GaCuMg4 in #97, pressure: 6 GPa by PET-MAD-S 1.6 (machine-learned potential) => atomic volume 17 Å³/atom
1T-Lu2CCl2 in #164 by r2SCAN+D3(BJ) => atomic volume 20 Å³/atom
Ru2RhNiAl4 in P4mm by r2SCAN+rVV10 => atomic volume 13 Å³/atom
beta-AuTi3 by DFT (PBEsol) => atomic volume 16 Å³/atom; vs measured: volume = 16.54 Å³/atom (diffraction)
YScAl2N4 in R3m by DFT (PBEsol) => atomic volume 11 Å³/atom
Ge7Si in #8 by r2SCAN meta-GGA => atomic volume 22 Å³/atom
SnSTe in #216 by revTPSS => atomic volume 29 Å³/atom
Ca2ScBiSn2O9 in Cmmm by DFT (PBEsol) => atomic volume 13 Å³/atom
Zn2In2S5 in R3m, -0.75% biaxial strain in the (11-20) plane by SevenNet-l3i5+D3(BJ) (machine-learned potential) => atomic volume 22 Å³/atom; vs measured: unstrained Zn2In2S5 (R3m): volume = 22.00 Å³/atom (diffraction)
GaIn3NAs3 in #160 by r2SCAN meta-GGA => atomic volume 24 Å³/atom
Ga4InP4Sb in #8 by SevenNet-l3i5 (machine-learned potential) => atomic volume 24 Å³/atom
carbon dioxide-III, -2.4% strain applied along the [100] axis by r2SCAN+D3(BJ) => atomic volume 13 Å³/atom; vs measured: unstrained CO2 (Pa-3): volume = 14.82 Å³/atom (150 K, diffraction)